DFT results

formula; symmetry; system; functional; remark; result; experiment
ZrTaNb4N6; P-6m2; -; PBEsol; -; "elastic constant C33 656.0 GPa; elastic constant C44 190.5 GPa; Poisson's ratio (Hill average) 0.247; longitudinal speed of sound in a polycrystal 7.948 km/s; transverse speed of sound in a polycrystal 4.608 km/s; elastic Debye temperature 692.5 K"; -
ordered NbW0.25Mo0.75; P4/mmm; -; HSE06; -; density of states within about 0.2 eV of the Fermi level 0.562 states/eV per atom; -
CsSrIrH6; F-43m; in the CsBaIrH6 lattice; PBEsol; -; static dielectric constant 19; -
CsNaLiTaS4; I-4; at a pressure of 3 GPa; HSE06; -; theoretical smallest direct gap 3.622 eV; -
ordered Sr0.5Ca0.5O; I4_1/amd; -; r2SCAN+D3(BJ)-ATM; -; static dielectric constant 19; -
Na2CuAs; Cmcm; +2% strain applied along the [001] axis; r²SCAN; -; volume 21 Å³ per atom; -
MgZn3Se3Te; Amm2; biaxial ε∥ = -1.5%, (001) plane; HSE06; -; theoretical band gap 2.1 eV; -
ZnBiTe; Pmn2_1; -; PBEsol; -; lowest optical phonon at the zone centre (negative if imaginary) 20.86 cm⁻¹; -
WPtCd; P4/nmm; -1.5% biaxial strain in the (001) plane; WC; -; theoretical band gap 0.0 eV; -
B2NP; P-4m2; biaxial ε∥ = +2%, (001) plane; HSE06; -; theoretical smallest direct gap 1.473 eV; -
Ca4PBiBrCl; P2/m; -; r²SCAN; doubtful: the cell and its end members may not have kept one structure; energy of mixing from Ca4PBiBr2 and Ca4PBiCl2 in the P2/m structure 10.30 meV/atom; -
zinc-blende CdSe; F-43m; -; HSE06; -; volume 29 Å³ per atom; CdSe (P63mc): volume 28.05 Å³/atom (diffraction)